First-principles data

Crystal	Space group	Case	Theory	Remark	Result	observed
SnBrI3	P21	at 2 GPa	r²SCAN+D3(BJ)	doubtful	calculated smallest direct gap 1.834 eV	-
Cs2K2CdP2	R-3m	-	SCAN	-	calculated smallest direct gap 1.218 eV	-
bct Si	No. 139	at p = 4 GPa	r²SCAN+rVV10	-	calculated smallest direct gap 0.410 eV	Si (Fd-3m) at ambient pressure: smallest direct gap = 3.5 eV (single crystal, approximate)
L21 NbFe2Al	-	+2% biaxial strain in (110), no Poisson relaxation	OFR2	-	calculated smallest direct gap 0.316 eV	-
CdAl4As4S	R3m	-	HSE06	-	calculated smallest direct gap 2.391 eV; hole mass (harmonic mean over directions) 0.323 m_e	-
LiZrNO	P-6m2	-	WC	-	calculated smallest direct gap 1.567 eV	-
zinc-blende BP	F-43m	-	DD-PBE0	-	calculated smallest direct gap 4.120 eV	BP (F-43m): smallest direct gap = 4.25 eV (film, photo- and electroreflectance)
RbCdP	No. 194	same cell size and shape as KCdP	B3LYP	-	calculated smallest direct gap 1.396 eV	-